Simulation summary

Ba3Cd2Bi3 in P-4m2 was studied in MS2, where its density of states within about 0.2 eV of the Fermi energy equals 0.349 states/eV per atom.
Within PBE+D3(BJ), ZnSCl in P21/m, monoclinic (fixed HgSCl cell) is found to have an average nearest-neighbor distance of 2.290 Å and an average of the 2 shortest interatomic distances from the Zn site of 2.306 Å.
Within PBEsol, the zirconium titanium palladium silicide ZrTiPd2Si4 in Pm, monoclinic (under biaxial strain of -2% in the (100) plane) is found to have a mean atomic volume of 15.2 A^3/atom.
the cesium rubidium tin fluoride CsRbSnF6 in P-3m1, trigonal (P-3m1-ordered, unlike-pair fraction 100%) was studied in PBEsol (remark: doubtful), where its direction-averaged hole mass mh (harmonic mean) equals 7.888 m₀.
Within r2SCAN, the hafnium titanium vanadium nitride HfTiVN3 in P3m1, trigonal is found to have an E_form of -1.69 eV per atom.
Within SevenNet-l3i5 (machine-learned potential), SrPbRu2O6 in Pmn21 is found to have a mean atomic volume of 12.7 A^3/atom.
Experimentally, ZnSe0.5Te0.5 (alloy, F-43m) has a band gap of 2.3 eV. Within r2SCAN, Zn2SeTe in R3m, rhombohedral is found to have a computed band gap of 1.08 eV.
Experiment gives unstrained MnAl (τ, P4/mmm) an ordered moment of 1.94 μB (for Mn). intermetallic MnAl in Pm-3m, cubic (+4.5% shear, axes [110] and [001]) was studied in LDA, where its density of states within about 0.2 eV of the Fermi energy equals 1.040 states/eV per atom, its average Fermi velocity equals 2.732 10⁵ m/s, its spin polarisation near the Fermi level equals -80.90 %, its max. atomic spin moment ms equals 1.692 μB, its ΔE vs. the undeformed cell equals 9.524 meV atom⁻¹ and its shear component of the stress tensor equals 5.736 GPa.
In experiments on SiC (P3m1), the volume is 10.33 Å³/atom (diffraction). Within non-SCC DFTB (tight binding), 21R-SiC in R3m, rhombohedral is found to have a mean atomic volume of 10.5 A^3/atom.
Pd2CuIn in P3m1 (on the lattice of Ag2CuIn) was studied in BLYP (remark: doubtful), where its density of states within about 0.4 eV of the Fermi energy equals 0.709 states/eV per atom.
Within r2SCAN, MgCdTe2 in P3m1 is found to have a computed band gap of 1.83 eV.
Within PBE, the hafnium cobalt carbide Hf4Co2C in Fd-3m, cubic is found to have a lattice parameter a of 12.10 Å.